DFT results

ordered W₀.₇₅Mo₀.₂₅ (space group R3̄m), +2% biaxial strain in the (0001) plane by PBE → volume 16.5 Å³ per atom
La₃O₆Y (space group Cm) by PBEsol → volume 15.3 Å³ per atom
Ta (space group Im3̄m), at 10 GPa by ADP (force field) → volume 17.2 Å³ per atom [experiment: Ta (Im-3m) at ambient pressure: volume 18.06 Å³/atom (diffraction)]
Cd2Zn2S3Te (space group P3m1) by PBE+D3 (remark: doubtful) → elastic constant C44 7.87 GPa, Poisson's ratio (Hill average) 0.395, longitudinal speed of sound in a polycrystal 3.901 km/s, transverse speed of sound in a polycrystal 1.627 km/s, elastic Debye temperature 188.6 K
CMoSiTa (space group R3m) by LDA → density of states within about 0.2 eV of the Fermi level 0.813 states/eV per atom, mean Fermi velocity 3.724 10⁵ m/s
CdSSeSn (space group Pm), -1.5% biaxial strain in the (001) plane by rev-vdW-DF2 → lattice constant a 4.076 Å, lattice constant b 4.051 Å, lattice constant c 11.46 Å, density 6.003 g/cm³, mean distance to the nearest neighbour 2.769 Å, shortest distance from S to its first shell of neighbours 2.766 Å
O₅TaV (space group P2₁/m), at 3 GPa by r²SCAN+rVV10 → hole mass (harmonic mean over directions) 2.395 m_e
CoLa₂Ni (space group R3m), at 6 GPa by WC → density of states within about 0.2 eV of the Fermi level 1.210 states/eV per atom